Simulation summary

- Cu3Zn (Pm-3m), (1 1 1) face, thickness t = 8.4 Å: DFT-LDA (remark: doubtful: it includes the strain energy of another functional's geometry) surface energy 1.64 J m-2
- BBaPRu2 (I4mm): PET-OMAD-S (machine-learned potential) lowest optical phonon frequency at Γ (imaginary shown as negative) 82.47 cm^-1
- Au2InZr3 (P4/mmm), neutral vacant Zr site (next to 4 Au, 4 In and 4 Zr), 24-atom host supercell: DFT (PBEsol) average DOS within approximately ±0.4 eV of the Fermi level 0.937 states/eV per atom
- SrMnNiAs2 (I-4m2): r2SCAN meta-GGA (remark: doubtful: it includes the strain energy of another functional's geometry) ΔEf -0.77 eV atom⁻¹
- BaPb2S3 (P-3m1), P-for-S substitution (next to 3 Ba and 3 Pb), 8.33% P doping: N12 (remark: doubtful: the moment doesn't fit the electron count, so bands are partly filled on this k-mesh) calculated widest DOS gap near the Fermi level EF 1.231 eV, calculated E_LUMO − E_HOMO 0.000 eV
- Cu5Ni3Pt3W (Cm): DFT (PBEsol) mixing energy relative to WPt6Cu5 and WNi6Cu5 in the Cmmm structure -0.170 meV/atom
- H6K3Re (Fm-3m): HSE06 hybrid DFT largest atomic spin magnetic moment 0.769 μB
- CuHfP2 (P4/nmm): SevenNet-l3i5 (machine-learned potential) ΔEf -0.73 eV atom⁻¹
- AgO7ScV2 (C2), W-for-vanadium substitution, substituted fraction x = 1/6: DD-RSH-CAM calculated widest DOS gap near the Fermi level EF 4.383 eV, calculated E_LUMO − E_HOMO 4.383 eV, total spin magnetic moment of the cell 1 μB, largest atomic spin magnetic moment 0.981 μB
- CCr2Hf4N5 (P-3m1), neutral Hf on the Cr site, 48-atom host supercell: r2SCAN meta-GGA average DOS within approximately ±0.4 eV of the Fermi level 0.292 states/eV per atom, spin polarisation of the electronic states near the Fermi level 8.15 %, total spin magnetic moment of the cell 18.7 μB, largest atomic spin magnetic moment 2.638 μB
- ClHOSr (P63mc), (11-20) face, thickness t = 10.3 Å: AM05 (remark: doubtful: it includes the strain energy of another functional's geometry) surface energy 0.49 J m-2
- PPd2 (Fm-3m), Cu-for-Pd substitution, substituted fraction x = 1/16: r²SCAN+SOC ΔE_sub 0.55 eV
- chalcopyrite CuGaTe2 (I-42d), Pb substituting for Ga, 1 in 8: r2SCAN meta-GGA ΔE_sub 1.14 eV
- WVS4 (Cm): mBEEF calculated E_gap 0.00 eV
- NiSiZr (P4/nmm), (0 0 1) face, thickness t = 6.3 Å: DFT (PBEsol) average DOS within approximately ±0.2 eV of the Fermi level 0.530 states/eV per atom
- Nb5Tl (Cmmm): rSCAN calculated E_gap 0.00 eV
- Mn2SiW (P4/mmm), As-for-Si substitution, substituted fraction x = 1/8: PET-OMat-S (machine-learned potential) ΔE_sub 1.49 eV
- HfRhScZn (P4mm), In-for-Zn substitution, substituted fraction x = 1/8: r2SCAN meta-GGA average DOS within approximately ±0.4 eV of the Fermi level 0.594 states/eV per atom
- Ti5Al2C3 (R-3m), Si substituting for Al, 1 in 8: DFT (PBEsol) ΔE_sub -0.56 eV
- AgPt8 (P-31m), (0001) face, thickness t = 6.8 Å: r2SCAN meta-GGA average distance from each atom to its closest neighbor 2.784 Å, z_max − z_min of the slab's atomic positions 4.564 Å, shortest interatomic distance d_min 2.780 Å
- CoMg4 (C2/c): DFT (PBEsol) average DOS within approximately ±0.2 eV of the Fermi level 0.557 states/eV per atom, spin polarisation of the electronic states near the Fermi level -30.48 %, largest atomic spin magnetic moment 1.012 μB
- Ti3Zn8Zr (P3m1), neutral vacant Ti site (next to 4 Ti and 12 Zn), 36-atom supercell, referenced to the pure elements: r2SCAN meta-GGA defect formation enthalpy ΔHf 2.46 eV
- MgZn3S4 (P3m1): HSE06 hybrid DFT calculated widest DOS gap near the Fermi level EF 3.471 eV, calculated E_LUMO − E_HOMO 3.471 eV [experiment: Zn0.75Mg0.25S (alloy, P63mc): band gap = 3.95 eV (film, 300 K, optical transmission)]
- C2Cr2MoNb (P4mm): DFT (PBEsol) lowest optical phonon frequency at Γ (imaginary shown as negative) 161.4 cm^-1
- Ba2InOSr (P4/mmm), neutral vacant In site, 40-atom host supercell: r2SCAN meta-GGA average DOS within approximately ±0.4 eV of the Fermi level 0.544 states/eV per atom
- strontium molybdate (SrMoO4) (C2/c), Te-for-Mo substitution, substituted fraction x = 1/4: HSE06 hybrid DFT unit cell dimension a 5.441 Å, cell parameter along the c axis 12.03 Å, avg. dopant–NN distance (4 neighbors) 1.812 Å, per-atom volume change ΔV/V0 0.263 %
- Ca2Pd3Sb (P63/mmc), (10-10) face, thickness t = 14.5 Å: r2SCAN meta-GGA electron work function 2.94 eV
- Cu2Mg4Ni (R-3m), (0001) face, thickness t = 7.0 Å: HISS average DOS within approximately ±0.2 eV of the Fermi level 0.486 states/eV per atom
- BiCl6Li2Rb (R-3): r2SCAN meta-GGA atomic volume 30.2 Å³/atom
- Fe3Ni2 (Pmna): r2SCAN meta-GGA atomic volume 11.4 Å³/atom
- Ag3Al4Co4Cu3 (P-1): DFT (PBEsol) (remark: doubtful: the cell and its end members may not have kept one structure) mixing energy relative to Co2Ag3Al2 and Co2Cu3Al2 in the C2/m structure 38.31 meV/atom
- InGaAl2N4 (Amm2), O substituting for N (next to 2 Al and 2 Ga), 1 in 32: PBEsol+D3(BJ) (remark: doubtful: it includes the strain energy of another functional's geometry) ΔE_sub -1.05 eV